Simulation summary

| Compound | Symmetry | Case | measured | Theory | Remark | Result |
|---|---|---|---|---|---|---|
| Pb2Sn2SSe3 | Pmm2 | -0.75% uniaxial strain along [010] | - | WC | - | ΔE vs. the undeformed cell 0.678 meV/atom; uniaxial tensile stress (negative in compression) -1.119 GPa |
| MnSiO3 | R-3 | (0001)-plane biaxial strain: +0.8% | - | HSE06 | - | net spin moment 0.00 μB per atom |
| A-La2O3 | - | ε_[1-100] = +0.75%, uniaxial | - | WC | - | ΔE vs. the undeformed cell 0.318 meV/atom; uniaxial tensile stress (negative in compression) 0.830 GPa |
| InCuSb2 | P2/m | on the lattice of InAuSb2 | - | optB88-vdW | - | DOS within ~0.2 eV of EF 0.503 states/eV per atom |
| Ca3AsIBr2 | P4/mmm | - | - | PBEsol | without LO-TO splitting | highest-frequency Γ mode without LO–TO splitting 212 cm-1 |
| Li2O | P4_2/mnm | - | Li2O (anti-fluorite, Fm-3m): formation enthalpy -142.6 kcal/mol (298 K) | PBEsol+D3(BJ) | - | formation energy per atom -1.95 eV/atom |
| WCu4 | I4/mmm | - | - | MACE-MPA-0 (machine-learned potential) | - | bulk modulus B 159 GPa |
| Bi2TaNbO8 | P2 | - | - | r2SCAN | - | static k value 55.1 |
| B11 TiAu | P4/nmm | - | - | vdW-DF3-opt1 | - | DOS within ~0.2 eV of EF 0.525 states/eV per atom; Fermi-surface average of vF 4.252 10⁵ m/s |
| PbCdSSe | C2/m | - | - | SevenNet-0 (machine-learned potential) | - | Hill shear modulus 18.93 GPa; modulus of elasticity (Hill average) 50.11 GPa; Poisson's ratio (Voigt–Reuss–Hill average) 0.324; aggregate compressional wave velocity VP 3.212 km s⁻¹; shear sound speed (polycrystalline) 1.639 km s⁻¹; Debye temperature from elastic wave velocities 186.1 K |
| gamma-MoC | - | (10-10)-plane biaxial strain: +3% | - | PBEsol | without LO-TO splitting | highest-frequency Γ mode without LO–TO splitting 568 cm-1 |
| Al4NP2As | P-4m2 | - | - | PBEsol | - | Debye temperature from elastic wave velocities 511.4 K |
| ScRuRhGa | F-43m | - | - | PBEsol | - | cell volume per atom 14.6 Å³/atom |
| Pt2Cu3 | R-3m | - | - | PBEsol | - | DOS within ~0.2 eV of EF 0.371 states/eV per atom |
| Fe3Se4 | Fd-3m | under 5 GPa pressure | Fe3Se4 (C2/m) at ambient pressure: saturation moment per atom 0.1671 μB (powder, experimental value quoted from Tewari 2020) | r2SCAN | - | net spin moment 1.07 μB per atom |
| Pb2CdS3 | P-3m1 | - | - | r2SCAN | - | lattice constant a 4.098 angstrom; cell length c 10.06 angstrom; calculated density 7.071 g/cc; mean nearest-neighbour distance 2.867 angstrom |
| RuO2 | P4_2/mnm | (110)-plane biaxial strain: +1% | - | r2SCAN-L | - | DOS within ~0.2 eV of EF 0.559 states/eV per atom |
| Al2C | P6_3/mmc | - | - | PET-MAD-S 1.6 (machine-learned potential) | - | lowest zone-center optical phonon frequency (negative if imaginary) 90.17 cm-1 |
| Ga5PBi2Sb2 | R3m | - | - | rVV10 | doubtful: it includes the strain energy of another functional's geometry | formation energy per atom -0.04 eV/atom |
| ZnWO4 | P2/c | ε_[010] = +1%, uniaxial | unstrained ZnWO4 (P2/c): volume 11.07 Å³/atom (293 K, diffraction) | MACE-MPA-0+D3(BJ) (machine-learned potential) | - | cell volume per atom 11.4 Å³/atom |
| Ta6RuCo | Pm-3 | - | - | HSE06 | - | cell volume per atom 16.5 Å³/atom |
| As2OSe2 | C2/m | - | - | AK13 | - | hole eff. mass (directional harmonic avg.) 0.767 mₑ |
| ZnIr2Te4 | Fd-3m | - | - | LDA | - | cell volume per atom 24.5 Å³/atom |
| CaSnPbTe3 | Imm2 | - | - | r2SCANh | - | calculated direct band gap 1.556 eV |
| Sr4SnTe5 | I4/mmm | - | - | r2SCAN | - | hole eff. mass (directional harmonic avg.) 0.153 mₑ |
| TaNb6Pd | Pm-3 | - | - | PBEsol | doubtful | electron-phonon resistivity at 300 K 146.0 uOhm cm |
| chalcopyrite CuAlTe2 | - | - | - | PBEsol | - | cell volume per atom 26.8 Å³/atom |
| IrRhP2S2 | P2_1 | - | - | HSE06 | - | formation energy per atom -0.96 eV/atom |
| MgAs2 | Pna2_1 | - | - | r2SCAN | - | calculated band gap Eg 1.37 eV |
| Zr2Ge | I4/mcm | - | - | mBEEF | - | DOS within ~0.2 eV of EF 0.460 states/eV per atom |
| Ni3Pd | I4/mmm | in the Pt3Pd lattice | - | vdW-DF-C09 | - | calculated band gap Eg 0.00 eV |
| Heusler ScCu2In | - | - | - | PBEsol | - | bulk modulus B 111 GPa |